formula	symmetry	system	experimental value	theory	remark	result
CrB-type CaSi	Cmcm	(001) surface plane, film thickness 5.8 Å	-	DFT-LDA	-	D(E) averaged from about 0.2 eV below to about 0.2 eV above E$_{F}$ 1.095 states/eV per atom
hexagonal Ag2O	P-3m1	(11-20) surface, 4.6 Å film	-	DFT (r2SCAN)	-	D(E) averaged from about 0.2 eV below to about 0.2 eV above E$_{F}$ 0.892 states/eV per atom
L10 NiFe	-	-	NiFe (alloy, Fm-3m): ordered moment = 2.6 μB (for Fe, neutron diffuse scattering)	DFT (r2SCAN)	-	D(E) averaged from about 0.2 eV below to about 0.2 eV above E$_{F}$ 0.552 states/eV per atom; avg. Fermi velocity v$_{F}$ 5.511 10⁵ m/s; spin polarisation in the vicinity of the Fermi level -52.04 %; highest spin moment of any atom 2.881 Bohr magnetons
CoNiGeSi	P21/m	(010) surface, 8.1 Å film	-	DFT (PBEsol)	-	D(E) averaged from about 0.2 eV below to about 0.2 eV above E$_{F}$ 0.574 states/eV per atom
ZrSnS$_{2}$Se$_{2}$	P2/m	sheet, 1-layer slab	-	DFT-LDA	doubtful	D(E) averaged from about 0.2 eV below to about 0.2 eV above E$_{F}$ 0.168 states/eV per atom
CrNbS2Se2	P2/m	-	-	vdW-DF	-	D(E) averaged from about 0.2 eV below to about 0.2 eV above E$_{F}$ 0.385 states/eV per atom; spin polarisation in the vicinity of the Fermi level 18.70 %; highest spin moment of any atom 2.485 Bohr magnetons
CrTaN$_{2}$	Cm	-	-	DFT (r2SCAN)	not the ground state	D(E) averaged from about 0.2 eV below to about 0.2 eV above E$_{F}$ 0.500 states/eV per atom; avg. Fermi velocity v$_{F}$ 3.993 10⁵ m/s; spin polarisation in the vicinity of the Fermi level 12.45 %; highest spin moment of any atom 2.423 Bohr magnetons
HfSiTe	P4/nmm	(100) surface plane, film thickness 3.7 Å	-	DFT (PBE)	-	D(E) averaged from about 0.2 eV below to about 0.2 eV above E$_{F}$ 0.847 states/eV per atom
PdNi3	Pmmm	(110) surface, 6.2 Å film	-	DFT (PBEsol)	-	D(E) averaged from about 0.2 eV below to about 0.2 eV above E$_{F}$ 1.786 states/eV per atom; spin polarisation in the vicinity of the Fermi level -83.57 %; highest spin moment of any atom 0.838 Bohr magnetons
MnP-type PtGe	-	(100) surface plane, film thickness 5.7 Å	-	DFT-LDA	doubtful	D(E) averaged from about 0.2 eV below to about 0.2 eV above E$_{F}$ 0.570 states/eV per atom
AgSc	-	(110) film, ~7 Å thick, outermost Sc replaced by La	-	DFT (PBE)	-	D(E) averaged from about 0.2 eV below to about 0.2 eV above E$_{F}$ 1.224 states/eV per atom
CuZnO$_{2}$	P3m1	(11$\bar{2}$0) surface plane, film thickness 4.8 Å	-	DFT (PBEsol)	-	D(E) averaged from about 0.2 eV below to about 0.2 eV above E$_{F}$ 0.915 states/eV per atom
Ga-I	-	(010) surface plane, film thickness 7.6 Å	-	DFT (PBEsol)	doubtful	D(E) averaged from about 0.2 eV below to about 0.2 eV above E$_{F}$ 0.403 states/eV per atom
TaW$_{2}$	-	(10-10) film, ~8 Å thick ({211} of the parent cubic lattice), outermost W replaced by Nb	-	DFT (PBEsol)	-	D(E) averaged from about 0.2 eV below to about 0.2 eV above E$_{F}$ 0.967 states/eV per atom
AgPb	Pm$\bar{3}$m	(110) surface plane, film thickness 12.9 Å	-	WC	-	D(E) averaged from about 0.2 eV below to about 0.2 eV above E$_{F}$ 0.407 states/eV per atom
CrB$_{4}$	Immm	(110) surface plane, film thickness 9.7 Å	-	DFT (r2SCAN)	-	D(E) averaged from about 0.2 eV below to about 0.2 eV above E$_{F}$ 0.315 states/eV per atom
CoP	Pnma	(100) surface, 12.5 Å film	-	vdW-DF2	-	D(E) averaged from about 0.2 eV below to about 0.2 eV above E$_{F}$ 0.696 states/eV per atom
K	Im$\bar{3}$m	-	-	WC	-	D(E) averaged from about 0.2 eV below to about 0.2 eV above E$_{F}$ 0.757 states/eV per atom; avg. Fermi velocity v$_{F}$ 8.329 10⁵ m/s
Ca$_{2}$P	R$\bar{3}$m	-	-	DFT (r2SCAN)	-	D(E) averaged from about 0.2 eV below to about 0.2 eV above E$_{F}$ 0.501 states/eV per atom; avg. Fermi velocity v$_{F}$ 3.581 10⁵ m/s
PdSi	P213	(001) surface, 7.3 Å film	-	DFT (PBEsol)	-	D(E) averaged from about 0.2 eV below to about 0.2 eV above E$_{F}$ 0.325 states/eV per atom
RuCoSi$_{2}$	P2$_{1}$	(001) surface plane, film thickness 4.6 Å	-	DFT (r2SCAN)	-	D(E) averaged from about 0.2 eV below to about 0.2 eV above E$_{F}$ 0.629 states/eV per atom
AlCu	R-3m	(11-20) surface, 8.2 Å film	-	DFT-LDA	-	D(E) averaged from about 0.2 eV below to about 0.2 eV above E$_{F}$ 0.448 states/eV per atom
CdO	-	(001) film, about 12 Å thick, with Zn for the outermost Cd	-	revPBE+D3(BJ)	doubtful	D(E) averaged from about 0.2 eV below to about 0.2 eV above E$_{F}$ 0.043 states/eV per atom
CoNiSi4	P4/mmm	(101) surface, 9.2 Å film	-	DFT (PBEsol)	-	D(E) averaged from about 0.2 eV below to about 0.2 eV above E$_{F}$ 0.224 states/eV per atom
Si$_{5}$C	P3m1	-	-	DFT (PBE)	-	D(E) averaged from about 0.2 eV below to about 0.2 eV above E$_{F}$ 0.097 states/eV per atom
Cu$_{2}$Al$_{3}$	-	(0001) film, ~10 Å thick, outermost Al replaced by Ta	-	DFT (PBEsol)	doubtful	D(E) averaged from about 0.2 eV below to about 0.2 eV above E$_{F}$ 0.708 states/eV per atom
CoTi	-	(110) film, ~8 Å thick, outermost Ti replaced by Zr	-	DFT-LDA	-	D(E) averaged from about 0.2 eV below to about 0.2 eV above E$_{F}$ 0.790 states/eV per atom
HfZrZn	I4mm	-	-	DFT (PBE)	-	D(E) averaged from about 0.2 eV below to about 0.2 eV above E$_{F}$ 0.889 states/eV per atom; avg. Fermi velocity v$_{F}$ 3.484 10⁵ m/s
TaW$_{3}$Mo	Fmm2	(010) surface plane, film thickness 9.0 Å	-	DFT (r2SCAN)	-	D(E) averaged from about 0.2 eV below to about 0.2 eV above E$_{F}$ 0.690 states/eV per atom
PdNiGe$_{2}$	P2$_{1}$/m	(010) surface plane, film thickness 5.3 Å	-	DFT (PBEsol)	-	D(E) averaged from about 0.2 eV below to about 0.2 eV above E$_{F}$ 0.436 states/eV per atom
Ru	Fm-3m	(001) surface, 16.9 Å film	-	DFT (r2SCAN)	-	D(E) averaged from about 0.2 eV below to about 0.2 eV above E$_{F}$ 1.232 states/eV per atom
Cu	Fm-3m	(110) surface, 7.6 Å film	-	AM05	doubtful	D(E) averaged from about 0.2 eV below to about 0.2 eV above E$_{F}$ 0.409 states/eV per atom